Simulation summary

Within RPBE, the Pb2Pt6P (001) surface (I4/mmm, no. 139) is found to have a RPBE ΔE_ads(*C) of 3.33 eV, a *CH3 adsorption energy ΔE from RPBE of 1.06 eV and a ΔE(*C) − ΔE(*CH3) (GGA-RPBE) of 2.27 eV.

Mo4Ru2BiSe8 (P-1, no. 2) was studied in r²SCAN+rVV10 (remark: the magnetic order is undecided), where its largest atom-resolved magnetic moment equals 0.07 Bohr magnetons, its net magnetization equals 0.01 T and its magnitude of the spin polarization at the Fermi level equals 17 %.

PtAcLaGe (Amm2, no. 38) was studied in DFT (r2SCAN), where its E_form equals -1.07 eV per atom.

Within DFT (r2SCAN), BiNaO3 (Cmcm, no. 63) is found to have a magnetization M of 0.00 μB/atom.

ScCu2S2 (P-3m1, no. 164) was studied in r²SCAN+rVV10, where its magnetization M equals 0.00 μB/atom.

Within r²SCAN+rVV10, scheelite ZrGeO4 is found to have an E_form of -2.88 eV per atom.

Ni4DyLa (F-43m, no. 216) was studied in DFT (r2SCAN) (remark: 4f moments left out), where its magnetization M equals 0.00 μB/atom.

Within r²SCAN+rVV10, CdBiLiCl6 (P312, no. 149) is found to have a crystal density of 4.11 g/cm³, an energy relative to the most stable decomposition products of 23 meV/atom and a cohesive energy of 2.96 eV per atom.

3C-AlGaN2 (10 µm thick, doping 2e15 cm⁻³) was studied in Quantum ESPRESSO (PBE), where its breakdown voltage equals 1920 V, its log₁₀ of the tunnelling current density J_t at the breakdown voltage equals -8.52 A/cm² and its electron drift velocity at the breakdown field equals 1.15 10⁷ cm/s.

the BaLi2I4 (001) surface (I422, no. 97) was studied in r²SCAN+rVV10, where its γ_surf equals 0.24 J m⁻².

As measured, Al23O27N5 (spinel, Fd-3m) has a band gap of 6.2 eV. Al23O27N5 (R3m, no. 160) was studied in hybrid DFT (HSE06), where its theoretical lowest direct bandgap equals 5.79 eV.

ThOsIrSi2 (P4/nmm) was studied in DFT (r2SCAN), where its E_form equals -0.98 eV per atom.

Within DFT (r2SCAN), spinel MgLu2S4 is found to have an E_form of -2.15 eV per atom.

Within DFT (r2SCAN), Cu3Ni2Y (P6/mmm, no. 191) is found to have a cell volume per atom of 13.9 Å³/atom.

Within DFT (PBE), the IrSi (10-11) surface (P6_3/mmc, no. 194) (remark: perhaps lowered by a distortion) is found to have a γ_surf of 1.50 J m⁻².

Within HSE (25% exact exchange in Si, 33% in Ge) defect energies with mass action, Ge, doped with 10^19.84 cm⁻³ Ga, grown at 880 °C (remark: in holes, at the solubility limit) is found to have a log10 doping limit (cm⁻³) of 20.71.

As measured, PbCl2 (orthorhombic, Pnma) has a shear modulus of 10.24 GPa (single crystal, 298 K, isotropic Hill average from single-crystal elastic constants, Brillouin scattering). Within DFT (r2SCAN), PbCl2 (Fm-3m, no. 225) is found to have a modulus of elasticity in shear of 13 GPa and a Young's modulus E of 35 GPa.

Rh3Ac4P (Pm-3m, no. 221) was studied in PBEsol, harmonic, where its minimum PBEsol ω_opt at Γ (< 0 if imaginary) equals 36 cm-1, its PBEsol maximum zone-center phonon frequency without the nonanalytic term equals 231 cm-1, its lowest cell-doubling zone-boundary phonon frequency from PBEsol (imaginary frequencies given as negative) equals 28 cm-1, its largest imaginary phonon frequency from PBEsol (shown as negative, 0 if none) equals 0 cm-1, its highest phonon frequency calculated with PBEsol equals 254 cm-1 and its PBEsol mean phonon frequency ⟨ω⟩ equals 95 cm-1.

MoLi2O4 (P2_1/c, no. 14) was studied in DFT (PBEsol), where its magnetization M equals 0.00 μB/atom.

TlCsCl3 (Fm-3m, no. 225) was studied in r²SCAN+rVV10, where its magnetization M equals 0.00 μB/atom.

Within our DFT code (PBEsol), WSe2: monolayer WSe2 with 2 Nb added, and 1 Se and 2 W removed, structure d4ef4f is found to have a ΔE vs. initial structure of -3.74 eV.

Experimentally, ZrS2 (P-3m1) has a band gap of 1.7 eV (1T). 1T-ZrS2 was studied in hybrid DFT (HSE06), where its theoretical band gap E_g equals 1.56 eV.

PbLiF3 (Amm2, no. 38) was studied in hybrid DFT (HSE06), where its theoretical band gap E_g equals 5.37 eV.

MoK4O5 (P-1, no. 2) was studied in DFT (r2SCAN), where its magnetization M equals 0.00 μB/atom.

Within r²SCAN+rVV10, Th2CsN3 (P-3m1, no. 164) is found to have a cell volume per atom of 20.4 Å³/atom.

ZrZn (Pm-3m) was studied in r²SCAN+rVV10, where its magnetization M equals 0.00 μB/atom.

Within DFT (r2SCAN), CdRb2SiO4 (C222_1, no. 20) is found to have a magnetization M of 0.00 μB/atom.

Within DFT (r2SCAN), X1-Tm2SiO5 is found to have a crystal density of 7.67 g/cm³ and an energy relative to the most stable decomposition products of 16 meV/atom.

Within DFT (r2SCAN), AlZn (P4/mmm, no. 123) is found to have a crystal density of 5.05 g/cm³, an energy relative to the most stable decomposition products of 25 meV/atom, a cohesive energy of 2.51 eV per atom and a total density of states (TDOS) at E_F of 0.31 per eV per atom.

As-doped Si (1.2×10¹⁵ cm⁻³) at +0.52% strain was studied in VASP (PBEsol) (remark: the next with an even envelope), where its next-level splitting equals 3.80 meV.

Within DFT (r2SCAN), La8NaH8S6 (R-3m, no. 166) is found to have a magnetization M of 0.00 μB/atom.

The (001) surface of CsNi2As2 (I4/mmm) (another cut, no spin) was studied in DFT (r2SCAN), where its γ_surf equals 0.58 J m⁻².